formula & symmetry & case & functional & volume per atom [Å³ per atom] & experiment \\
\hline
CoKO2 & P4/nmm & - & r²SCAN+rVV10 & 13.9 & volume 14.36 Å³/atom (diffraction) \\
PtBaRa2Po2 & P-3m1 & - & r²SCAN+rVV10 & 42.7 & - \\
PbCa2O3 & P21/m & - & r²SCAN+rVV10 & 15.3 & - \\
Cs2AgBi & Cmcm & - & r²SCAN+rVV10 & 42.6 & - \\
ZnKP & P63/mmc & - & HSEsol & 23.8 & volume 24.48 Å³/atom (diffraction) \\
Ca3Nd2Ir3O12 & P-62m & - & PBE & 12.8 & - \\
PtCaF6 & R-3m & - & HSE06 & 12.7 & PtCaF6 (R-3): volume 14.64 Å³/atom (diffraction) \\
CrAg3O4 & Amm2 & - & r²SCAN+U & 14.7 & - \\
Mn4LuSi2 & Cmmm & - & r2SCAN & 15.1 & - \\
Y(HCO2)3 & R3m & - & r2SCAN & 9.4 & - \\
RbMn2NTe & I4mm & - & r2SCAN & 22.5 & - \\
Cu2HgS2 & C2 & - & r2SCAN & 19.7 & - \\
Bi3SbTe3 & R3m & - & r²SCAN+D3 & 34.0 & - \\
OsMn2Rb3H9 & R-3m & - & HSE06+D3 & 14.0 & - \\
Co3Mn3B2 & Pmmm & - & r2SCAN & 10.1 & - \\
CaSc2TiS6 & C2/m & - & r²SCAN+D3 & 22.1 & - \\
UN2 & Pnma & - & r2SCAN & 11.8 & UN2 (Fm-3m): volume 12.48 Å³/atom (diffraction) \\
FeRbBr3 & Ibam & - & r2SCAN & 29.0 & - \\
Be2CuHf4 & Cmmm & - & r2SCAN & 16.6 & - \\
Y3Tl5 & Cmcm & - & r2SCAN & 26.7 & - \\
KCa2Pt2 & I4/mmm & - & r2SCAN & 27.9 & - \\
Na6CdCl8 & Fm-3m & - & r2SCAN & 23.5 & - \\
ZnIr3K2P4 & C222 & no spin & r2SCAN & 20.3 & - \\
GdLiSi & P-62m & - & r2SCAN & 20.7 & - \\
HfO2 & R-3 & - & r2SCAN & 20.6 & HfO2 (P21/c): volume 11.53 Å³/atom (diffraction) \\
CoBa2SbO6 & R-3m & - & r2SCAN & 13.8 & - \\
FeMgSrH5 & I4/mmm & - & r2SCAN & 10.0 & - \\
NaF2 & C2/m & - & r²SCAN+rVV10 & 12.9 & - \\
InMgI4 & P222 & - & r²SCAN+rVV10 & 43.0 & - \\
WAgCsO4 & I-4 & - & PBEsol & 21.7 & - \\
La2Ba3Sb2Se3 & R3m & - & r²SCAN+rVV10 & 35.7 & - \\
Rb2BaO4 & Ibam & - & r2SCAN & 19.9 & - \\